Computed values

crystal & space group & system & observed & functional & remark & result \\
\hline
Ga3AlAs4 & Amm2, #38 & -4.5% uniaxial strain along [001], other dimensions held & Ga0.75Al0.25As (alloy, F-43m): band gap = 1.81 eV (film, 300 K, direct, reflectivity) & HSE06@PBE & - & theoretical bandgap 1.28 eV \\
fcc nickel & - & - & saturation moment per atom = 0.6 μB (bulk value) & PW91 & - & magnetic moment 0.62 μB per atom \\
cubic spinel cadmium indate & - & - & a = 9.165 Å (spinel), density = 6.92 g/cm³ (spinel, powder) & DFT-PBEsol & - & a-axis length 9.180 Å; density ρ 6.974 g/cm^3; mean NN distance 2.184 Å; minimum distance from Cd to its nearest neighbors 2.195 Å; longest Cd bond length in the first coordination shell 2.195 Å \\
CdMnS2 & Cm & - & - & PET-OMat-S (machine-learned potential) & - & softest optical mode frequency at q = 0 (negative if unstable) 41.23 cm-1 \\
Au2In3Al & Cmmm, #65 & - & - & AM05 & - & theoretical bandgap 0.00 eV \\
Sc2GeSiO7 & Cm, #8 & - & - & DFT-PBE & - & ⟨dNN⟩ (Sc site, 6-fold coordination) 2.143 Å \\
aluminum arsenide (AlAs) & P63/mmc, #194 & at 2 GPa & AlAs (phase not stated) at ambient pressure: density = 3760 kg/m³ (4 K) & rev-vdW-DF2 & - & a-axis length 4.099 Å; c 6.436 Å; density ρ 3.614 g/cm^3; mean NN distance 2.367 Å; ⟨dNN⟩ (As site, 3-fold coordination) 2.367 Å \\
tetragonal SrC2 & I4/mmm & +3% uniaxial strain along [110] & unstrained SrC2 (I4/mmm): highest zone-centre phonon = 1850 cm⁻¹ (powder) & PBEsol+D4 & without LO-TO splitting & highest optical phonon frequency at Γ 1867 cm-1 \\
Sr2SnTiO6 & Fm-3m, #225 & - & - & DFT-r2SCAN & doubtful: it includes the strain energy of another functional's geometry & ΔE relative to P4/mmm -8.29 meV per atom \\
ZnPtO3 & Cmcm, #63 & at 2 GPa & - & DFT-PBE & - & volume per atom 10.6 Å3/atom \\
L10 NiFe & P4/mmm & - & volume = 11.49 Å³/atom (diffraction) & MEAM (force field) & - & volume per atom 11.5 Å3/atom \\
TiMoS3Se & P3m1 & on the lattice of WMoS3Se & - & DFT-PBE & - & density of states within about 0.2 eV of the Fermi energy 0.248 states/eV per atom \\